{"compound": "Pd4Te", "space_group": "#43", "method": "DFT (r2SCAN)", "B0 [GPa]": 136}
{"compound": "Ba2HgO3", "space_group": "#166", "method": "DFT (r2SCAN)", "B0 [GPa]": 61}
{"compound": "PaMoO5", "space_group": "#15", "method": "DFT (r2SCAN)", "B0 [GPa]": 196}
{"compound": "C12F12", "space_group": "#176", "method": "r2SCAN+rVV10", "B0 [GPa]": 14}
{"compound": "MgNi4O5(O2)2", "space_group": "P2/c", "method": "DFT (r2SCAN)", "B0 [GPa]": 82}
{"compound": "TiMn2B4", "space_group": "Immm", "method": "DFT (PBEsol)", "B0 [GPa]": 266}
{"compound": "SrCaGe", "space_group": "#62", "method": "r2SCAN+rVV10", "B0 [GPa]": 37}
{"compound": "Hg7Cd24TcTe32", "space_group": "#215", "method": "r2SCAN+rVV10", "B0 [GPa]": 43}
{"compound": "Fe5Ga", "space_group": "#12", "method": "DFT (r2SCAN)", "B0 [GPa]": 164}
{"compound": "ZnMnTi2O6", "space_group": "#146", "method": "r2SCAN+U", "B0 [GPa]": 182}
{"compound": "CaMg4Zn2", "space_group": "#65", "method": "DFT (r2SCAN)", "B0 [GPa]": 42}
{"compound": "Hf2Ti3Ga4", "space_group": "#14", "method": "DFT (r2SCAN)", "B0 [GPa]": 129}
{"compound": "MoNiP", "space_group": "Pnma", "method": "DFT (r2SCAN)", "B0 [GPa]": 252}
{"compound": "Mg3Au6Cd", "space_group": "P21/m", "method": "DFT (r2SCAN)", "B0 [GPa]": 104}
{"compound": "ordered inverse spinel Mg2TiO4", "method": "DFT (r2SCAN)", "B0 [GPa]": 160, "measured": "Mg2TiO4 (cubic inverse spinel, Fd-3m): bulk modulus 148 GPa (powder, 300 K, high-pressure XRD)"}
{"compound": "In2O2(TeO3)", "space_group": "#14", "method": "DFT (r2SCAN)", "B0 [GPa]": 76}
{"compound": "LiPdIn2", "space_group": "#225", "method": "DFT (r2SCAN)", "B0 [GPa]": 80}
{"compound": "Rb2MgCl4", "space_group": "#139", "method": "DFT (r2SCAN)", "B0 [GPa]": 24}
{"compound": "HfTaRe2", "space_group": "#225", "method": "DFT (r2SCAN)", "B0 [GPa]": 258}
{"compound": "CaHg2", "space_group": "#191", "method": "r2SCAN+rVV10", "B0 [GPa]": 50}
{"compound": "Sc4CS2", "space_group": "#166", "method": "DFT (r2SCAN)", "B0 [GPa]": 102}
{"compound": "Cu16Fe7ScSn8Se32", "space_group": "I-42m", "method": "DFT (r2SCAN)", "B0 [GPa]": 63}
{"compound": "Hf4C3", "space_group": "C2/m", "method": "DFT (r2SCAN)", "B0 [GPa]": 194}
{"compound": "Ti4V3Mn5", "space_group": "#38", "method": "DFT (r2SCAN)", "B0 [GPa]": 110}
{"compound": "Fe3Pt7", "space_group": "#12", "method": "DFT (r2SCAN)", "B0 [GPa]": 234}
{"compound": "Sm2Fe4Co13", "space_group": "#160", "method": "DFT (r2SCAN)", "B0 [GPa]": 144}
{"compound": "Y10C3Bi4", "space_group": "#139", "method": "DFT (r2SCAN)", "B0 [GPa]": 72}
{"compound": "LiMg3Zn", "space_group": "#63", "method": "DFT (r2SCAN)", "B0 [GPa]": 43}
{"compound": "Ag8Hg3RhSn4Se16", "space_group": "#8", "method": "DFT (r2SCAN)", "B0 [GPa]": 49}
{"compound": "NaHf3N4", "space_group": "C2/m", "method": "DFT (r2SCAN)", "B0 [GPa]": 217}
{"compound": "FeTiO3", "space_group": "#9", "method": "r2SCAN+U", "B0 [GPa]": 178, "measured": "FeTiO3 (ilmenite, R-3): bulk modulus 170 GPa"}
{"compound": "ScMgAl2", "space_group": "#123", "method": "DFT (r2SCAN)", "B0 [GPa]": 75}